Computed values

chair graphane (CH), +4.5% [11-20]/[1-100] shear strain by GW (G0W0 from PBE) → calculated E_g 5.51 eV
tetragonal ordered Mg0.5Cd0.5Te in P-4m2, tetragonal by PBE → formation energy from the elements -0.67 eV atom⁻¹
orthorhombic As2S2Sc2Zr in Pmmm, orthorhombic, (010) biaxial strain, ε = +3% by SevenNet-l3i5 (machine-learned potential) → average volume per atom 22.6 Å³/atom
Ti2Re2SSe7 in P3m1 by rev-vdW-DF2 → formation energy from the elements -0.63 eV atom⁻¹
trigonal GaIn2N3 in P-3m1, trigonal, (10-10) biaxial strain, ε = +1.5% by GFN1-xTB (tight binding) → ΔE vs. the undeformed cell 3.730 meV/atom, average in-plane stress (tensile positive) 2.991 GPa
Pb3Ge2S5 in R-3m by LDA → calculated E_g 0.00 eV
rhombohedral AlGaO6Sc2 in R3, rhombohedral, (0001) biaxial strain, ε = +2.4% by PET-OMAD-S (machine-learned potential) → average volume per atom 10.5 Å³/atom
orthorhombic Hf3N6NbTi2 in Amm2, orthorhombic, +1.12% [001]/[010] shear strain by PBE → electronic DOS in a window of about ±0.4 eV centered on the Fermi energy 0.353 states/eV per atom, ΔE vs. the undeformed cell 0.767 meV/atom, shear stress component 2.006 GPa
CuAu-type BiLi, at p = 1 GPa by r2SCAN (remark: doubtful; without LO-TO splitting) → ω_max(Γ) 262 cm^-1
MnP-type NiSi by PET-OMAD-S (machine-learned potential) (remark: without LO-TO splitting) → ω_max(Γ) 409 cm^-1 [expt.: NiSi (Pnma): highest zone-centre phonon 398 cm⁻¹ (film, Raman scattering at room temperature)]
B2 RuV by LAK → average volume per atom 13.8 Å³/atom [expt.: volume 13.50 Å³/atom (diffraction)]
GaAl2P3 in C222, -2% biaxial strain in the (010) plane by PBE0@PBE → calculated minimum direct band gap 2.734 eV